According to r2SCAN, a neutral Vac_{Al} center (site 3 of 3) in Al12Sr (space group I4/mmm, no. 139) (52 atoms/cell) has a density of states within about 0.4 eV of the Fermi level of 0.393 states/eV per atom.
According to PBEsol, a neutral Vac_{Pd} center in Ga3Pd2Y2 (space group C2/m, no. 12) (28 atoms/cell) has a density of states within about 0.4 eV of the Fermi level of 0.586 states/eV per atom.
At the BLYP level, a neutral Al vacancy (site 3 of 3) in Mg5Al9 (space group R-3m) (56-atom cell) shows a density of states within about 0.4 eV of the Fermi level of 0.415 states/eV per atom.
According to WC, Ba substituting for La (next to 4 Fe and 10 Sn) in La3Fe2Sn7 (space group P2/m) (1 in 6) has a density of states within about 0.4 eV of the Fermi level of 0.735 states/eV per atom, a spin polarisation near the Fermi level of -27.42 %, a net spin moment of the cell of 6.239 μB and a largest spin moment on one atom of 1.745 μB.
According to PBEsol, an Au_{Ni} center in NiRu2 (space group Cmcm, no. 63) (on 1 of 12 sublattice sites) has a density of states within about 0.4 eV of the Fermi level of 1.102 states/eV per atom.
At the LDA level, a Zr_{Mo} center in rhombohedral molybdenum diboride (on 1 of 8 sublattice sites) shows a density of states within about 0.4 eV of the Fermi level of 0.276 states/eV per atom.
At the r²SCAN+D3(BJ)-ATM level, a neutral C_{i} center in Pd12SbSc3 (space group P4/mmm, no. 123) (32 atoms/cell) shows a density of states within about 0.4 eV of the Fermi level of 0.338 states/eV per atom.
According to AM05, COZr4 (space group Pnc2, no. 30) has a density of states within about 0.4 eV of the Fermi level of 0.754 states/eV per atom.
At the PBEsol level, Cu3FeSe4 (space group P-43m, no. 215) shows a density of states within about 0.4 eV of the Fermi level of 0.452 states/eV per atom, a spin polarisation near the Fermi level of 60.63 % and a largest spin moment on one atom of 2.635 μB.
According to r2SCAN, Fe2GaY2 (space group P2/m, no. 10) has a density of states within about 0.4 eV of the Fermi level of 0.819 states/eV per atom.
At the r²SCAN+SOC level, In2Pt (space group Fm-3m, no. 225) shows a density of states within about 0.4 eV of the Fermi level of 0.410 states/eV per atom.
At the r2SCAN level, a neutral Al_{Au} center in Al6AuGe4La2 (space group R-3m, no. 166) (52 atoms/cell) shows a density of states within about 0.4 eV of the Fermi level of 0.304 states/eV per atom.
According to r2SCAN, a Zn_{Cu} center (site 2 of 4) in Cu3Pt (space group R-3m, no. 166) (4.17% Zn doping) has a density of states within about 0.4 eV of the Fermi level of 0.345 states/eV per atom.
At the r²SCAN+SOC level, O substituting for C (site 1 of 6) in TiHf4NbC6 (space group P3m1) (1 in 24) shows a density of states within about 0.4 eV of the Fermi level of 0.188 states/eV per atom.
At the PBEsol level, NbCr2 (space group I41/amd) shows a density of states within about 0.4 eV of the Fermi level of 1.130 states/eV per atom.
According to TM, Br substituting for Se (site 1 of 3) in HfZrSe3Te (space group P-3m1) (1 in 18) has a density of states within about 0.4 eV of the Fermi level of 0.293 states/eV per atom.
According to r²SCAN+rVV10, a neutral Vac_{Al} center (14-fold site) in Al4Cu3Mn (space group P4/mmm, no. 123) (32 atoms/cell) has a density of states within about 0.4 eV of the Fermi level of 0.290 states/eV per atom, a spin polarisation near the Fermi level of -8.84 %, a net spin moment of the cell of 12.24 μB and a largest spin moment on one atom of 3.251 μB.
At the HSE06 level, a Ga_{Al} center in Al2La3Mg (space group P4/mmm, no. 123) (on 1 of 8 sublattice sites) shows a density of states within about 0.4 eV of the Fermi level of 0.552 states/eV per atom.
According to LDA, a Sb_{P} center (site 2 of 2) in As2P3Ta5 (space group P-6m2, no. 187) (on 1 of 9 sublattice sites) has a density of states within about 0.4 eV of the Fermi level of 0.169 states/eV per atom.
At the r²SCAN-L level, GeMo2Si5Ti (space group C2, no. 5) shows a density of states within about 0.4 eV of the Fermi level of 0.365 states/eV per atom.
At the SOGGA level, Ca3LaSn12 (space group P4/mmm) shows a density of states within about 0.4 eV of the Fermi level of 0.461 states/eV per atom.
At the rMS-RPBEl level, D019 Fe3Ga shows a density of states within about 0.4 eV of the Fermi level of 0.635 states/eV per atom, a spin polarisation near the Fermi level of -38.11 % and a largest spin moment on one atom of 2.398 μB. Experimentally, Fe3Ga (Fm-3m) has an ordered moment of 1.7 μB (for Fe).
At the r2SCAN level, V substituting for Ti in TiS (space group P63/mmc) (1 in 18) shows a density of states within about 0.4 eV of the Fermi level of 0.625 states/eV per atom.
According to PBEsol, Zn substituting for Au in LaYAuSi3 (space group Fmmm) (1 in 4) has a density of states within about 0.4 eV of the Fermi level of 0.346 states/eV per atom.